At the LDA+U level, monoclinic ZnHg3TeSe3 in No. 8 shows a theoretical band gap E_g of 0.00 eV.
According to DFT-HSE06, Zr5Nb3Pd2 in Amm2 (remark: doubtful: it relaxed to a cell whose proportions differ from the given one's by over 8%) has a theoretical band gap E_g of 0.00 eV.
According to DFT-HSE06, tetragonal CsNa2BN2 in No. 139 has a theoretical band gap E_g of 3.55 eV.
At the DFT-HSE06 level, tetragonal NaMg2AlSe4 in No. 121 (on the lattice of NaMg2AlS4) shows a theoretical band gap E_g of 4.01 eV.
At the DFT-r2SCAN level, trigonal CsZnBiF6 in No. 149 (-1.5% biaxial strain in the (10-10) plane, other dimensions held) shows a theoretical band gap E_g of 5.00 eV.
Experiment gives CaSb2O6 (P-31m) a band gap of 5.0 eV (powder, optical). According to DD-RSH-CAM+SOC, monoclinic CaSb2O6 in No. 12 has a theoretical band gap E_g of 5.31 eV.
According to DFT-HSE06, orthorhombic CaS2 in No. 71 has a theoretical band gap E_g of 1.28 eV.
At the DFT-HSE06 level, tetragonal TaV5W2 in No. 139 shows a theoretical band gap E_g of 0.00 eV.
At the DFT-HSE06 level, rhombohedral La2Rh3Ge in No. 166 (on the lattice of Y2Rh3Ge) shows a theoretical band gap E_g of 0.00 eV.
At the DFT-HSE06 level, rhombohedral Ta2GaC in No. 166 shows a theoretical band gap E_g of 0.00 eV.
In experiments on unstrained BAs (F-43m), the band gap is 1.8 eV (approximate value). At the DFT-HSE06 level, cubic BAs in No. 216 (+1.12% shear strain between [110] and [001]) shows a theoretical band gap E_g of 1.81 eV.
At the DFT-HSE06 level, rhombohedral AlBP2 in No. 160 (+1.2% shear strain between [1-100] and [0001]) shows a theoretical band gap E_g of 1.30 eV.
At the DFT (LDA) level, monoclinic BaSr2Ca2O5 in No. 12 shows a theoretical band gap E_g of 2.74 eV.
According to DFT-PBEsol, orthorhombic HfTi3O8 in No. 21 has a theoretical band gap E_g of 2.28 eV.
At the DFT-HSE06 level, tetragonal WMoN in No. 129 (on the lattice of VMoN) shows a theoretical band gap E_g of 0.00 eV.
At the vdW-DF3-opt1 level, AuAg in P4/nmm shows a theoretical band gap E_g of 0.00 eV.
Measurements on BaNbNO2 (perovskite, Pm-3m) find a band gap of 1.7 eV. According to DFT-r2SCAN, tetragonal BaNbNO2 in No. 99 has a theoretical band gap E_g of 1.79 eV.
At the DFT-HSE06 level, monoclinic Ca2Fe2Ge2C in No. 12 shows a theoretical band gap E_g of 0.00 eV.
At the DFT-r2SCAN level, rhombohedral In2Ga3As2Sb3 in No. 160 (+1% biaxial strain in the (10-10) plane) shows a theoretical band gap E_g of 0.00 eV.
According to DFT-HSE06, triclinic YSc5WO12 in No. 1 (+2% biaxial strain in the (001) plane, other dimensions held) has a theoretical band gap E_g of 4.66 eV.
At the LC-ωPBE level, rhombohedral Sb2Se2Te in No. 160 (+1.2% uniaxial strain along [1-100]) shows a theoretical band gap E_g of 4.42 eV.
At the DFT-r2SCAN level, monoclinic LiAg2Al3O6 in No. 12 (on the lattice of LiAg2Ga3O6) shows a theoretical band gap E_g of 2.21 eV.
According to DFT-HSE06, tetragonal Nb2IrPt5 in No. 139 has a theoretical band gap E_g of 0.00 eV.
At the DD-r²SCANH level, RbAgMgCl4 in I4mm (on the lattice of RbKMgCl4) shows a theoretical band gap E_g of 6.05 eV.